Simulation summary

Q: What does HSE06 hybrid DFT give for LiFeHf2O6 (Amm2) (remark: not the ground state)?
A: The net magnetic moment μ is 0.50 Bohr magnetons per atom.

Q: What does r2SCAN meta-GGA give for Na2FeSnO4 (Pmn21)?
A: The net magnetic moment μ is 0.51 Bohr magnetons per atom.

Task: estimate the DFT-LDA result for MnCoNi6 (R-3m) (at 8 GPa).
Answer: net magnetic moment μ 0.88 Bohr magnetons per atom

Task: estimate the DFT (PBE) result for Co3Ni11As4P3 (P-6).
Answer: net magnetic moment μ 0.00 Bohr magnetons per atom

Q: What does DFT (PBE) give for MnFePtNi (Pmmm) (biaxial ε_∥ = +1.5%, (001) plane)?
A: The net magnetic moment μ is 1.80 Bohr magnetons per atom.

Task: estimate the DFT (PBEsol) result for NbCoSi2 (Pmmm) (at the lattice parameters of HfCoSi2).
Answer: net magnetic moment μ 0.00 Bohr magnetons per atom

Q: What does DFT (PBE) give for CsMnCl3 (R-3m) ([1-100] axis strained uniaxially by -3%) (remark: not the ground state)?
A: The net magnetic moment μ is 1.00 Bohr magnetons per atom.

Q: What does DFT (PBE) give for Bi2CoAlO6 (P4/mmm) (remark: doubtful)?
A: The net magnetic moment μ is 0.01 Bohr magnetons per atom.

Task: estimate the r2SCAN meta-GGA result for HfVN2F2 (Pm).
Answer: net magnetic moment μ 0.17 Bohr magnetons per atom

Task: estimate the DFT (PBE) result for CsTiBr3 (P63/mmc).
Answer: net magnetic moment μ 0.30 Bohr magnetons per atom

Q: What does revTPSS give for CoPd (R-3m) ([0001] axis strained uniaxially by +2.25%)?
A: The net magnetic moment μ is 1.10 Bohr magnetons per atom.
When unstrained CoPd (phase not stated) is measured, the saturation moment per atom is 1.16 μB.

Q: What does r2SCAN meta-GGA give for CdMnSeTe (Cm)?
A: The net magnetic moment μ is 0.00 Bohr magnetons per atom.

Q: What does DFT (PBE) give for LuPt2Ni2In4 (P63/mmc)?
A: The net magnetic moment μ is 0.00 Bohr magnetons per atom.

Q: What does DFT (PBEsol) give for TiIrO3 (R3c)?
A: The net magnetic moment μ is 0.17 Bohr magnetons per atom.

Q: What does optB88-vdW give for MnFeP2S6 (C2) (+2.25% uniaxial strain along [010])?
A: The net magnetic moment μ is 0.82 Bohr magnetons per atom.

Task: estimate the HSE06 hybrid DFT result for FeInGaO4 (R3m) (remark: not the ground state).
Answer: net magnetic moment μ 0.60 Bohr magnetons per atom

Q: What does PBE+U give for KMnZrF7 (Cmcm)?
A: The net magnetic moment μ is 0.50 Bohr magnetons per atom.

Task: estimate the DFT (PBE) result for In3V2As3 (R32).
Answer: net magnetic moment μ 0.54 Bohr magnetons per atom

Task: estimate the DFT (PBE) result for CoAg2Al (P3m1) (spins alternating (0001) planes).
Answer: net magnetic moment μ 0.00 Bohr magnetons per atom

Q: What does DFT-LDA give for TiPtAl2 (Fm-3m) ([110] axis strained uniaxially by +1%)?
A: The net magnetic moment μ is 0.48 Bohr magnetons per atom.

Task: estimate the PBE+U result for KGd2CuS4 (Cmcm).
Answer: net magnetic moment μ 0.00 Bohr magnetons per atom

Q: What does DFT (PBEsol) give for Ca2CrO4 (I4/mmm) (biaxial ε_∥ = +1.5%, (001) plane)?
A: The net magnetic moment μ is 0.28 Bohr magnetons per atom.

Task: estimate the r2SCAN meta-GGA result for Cd3Mn2Te5 (R-3m) (spins ferromagnetic).
Answer: net magnetic moment μ 0.96 Bohr magnetons per atom

Q: What does PBE+U give for Li3Mn2CoO6 (P1)?
A: The net magnetic moment μ is 0.00 Bohr magnetons per atom.

Task: estimate the PBE+U result for ramsdellite MnO2 (Pnma) (biaxial ε_∥ = -1.5%, (001) plane).
Answer: net magnetic moment μ 0.00 Bohr magnetons per atom

Task: estimate the PW91 result for CsKCrF6 (F-43m) (at the lattice parameters of CsKMoF6).
Answer: net magnetic moment μ 0.22 Bohr magnetons per atom

Q: What does r2SCAN meta-GGA give for Li14Co2O9 (P-3)?
A: The net magnetic moment μ is 0.24 Bohr magnetons per atom.

Q: What does DFT (PBE) give for Cs4MnAs2Cl12 (R-3m) (+0.75% uniaxial strain along [1-100])?
A: The net magnetic moment μ is 0.26 Bohr magnetons per atom.

Task: estimate the DFT-LDA result for beta-FeB (Pnma) (biaxial ε_∥ = -1.6%, (001) plane).
Answer: net magnetic moment μ 0.53 Bohr magnetons per atom
When unstrained FeB (FeB type, Pnma) is measured, the saturation moment per atom is 0.56 μB (bulk magnetic measurements).

Q: What does DFT-LDA give for MnPtSb (P-43m)?
A: The net magnetic moment μ is 1.27 Bohr magnetons per atom.
Measurements on MnPtSb (C1b, F-43m) find a saturation moment per atom of 1.38 μB.

Task: estimate the PBE+U result for MgEu4Pt (F-43m).
Answer: net magnetic moment μ 4.92 Bohr magnetons per atom

Task: estimate the DFT (PBE) result for Co2CrFe3O8 (R-3m) (biaxial ε_∥ = +0.75%, (0001) plane).
Answer: net magnetic moment μ 0.65 Bohr magnetons per atom
When unstrained CoFe1.5Cr0.5O4 (alloy, Fd-3m) is measured, the saturation moment per atom is 0.416 μB (5 K, SQUID hysteresis loop to 5 T).